Calculated properties

When RhV (space group P4/mmm) is calculated with PBEsol, the density of electronic states g(E) within roughly 0.2 eV on either side of the Fermi level is 1.079 states/eV per atom and the mean Fermi velocity ⟨vF⟩ is 4.435 10⁵ m/s.

We ran M06-SX on B2 strontium monotelluride (2 GPa) and found that its electron effective mass is 0.34 m_e.

We ran PBEsol on Ga₄Zn₃PtSr₂ (space group P4̄m2) and found that its density of electronic states g(E) within roughly 0.2 eV on either side of the Fermi level is 0.441 states/eV per atom.

We ran r²SCAN50 on carborundum (space group P3m1) (-2% equibiaxial strain in (112̄0)) and found that its calculated energy band gap is 4.97 eV. Measurements on unstrained SiC (6H, P63mc) find a band gap of 3.0 eV (UV-Vis-NIR transmission).

We ran MACE-MPA-0 (machine-learned potential) on Fe2Co3Ga (space group P-3m1) and found that its ΔHf is -0.17 eV per atom.

When Cd2OTe (space group I-42d) (-0.75% biaxial strain in the (100) plane) is calculated with PET-OMAD-S (machine-learned potential), the volume is 23.3 Å³ per atom.

When GaCo₂YCa (space group Imm2) is calculated with MACE-MPA-0 (machine-learned potential) (remark: without LO-TO splitting), the highest phonon wavenumber at q = 0 (without LO–TO splitting) is 200 cm^-1.

When NiFe₄Ti₅ (space group P4/mmm) is calculated with SevenNet-0 (machine-learned potential) (remark: without LO-TO splitting), the highest phonon wavenumber at q = 0 (without LO–TO splitting) is 293 cm^-1.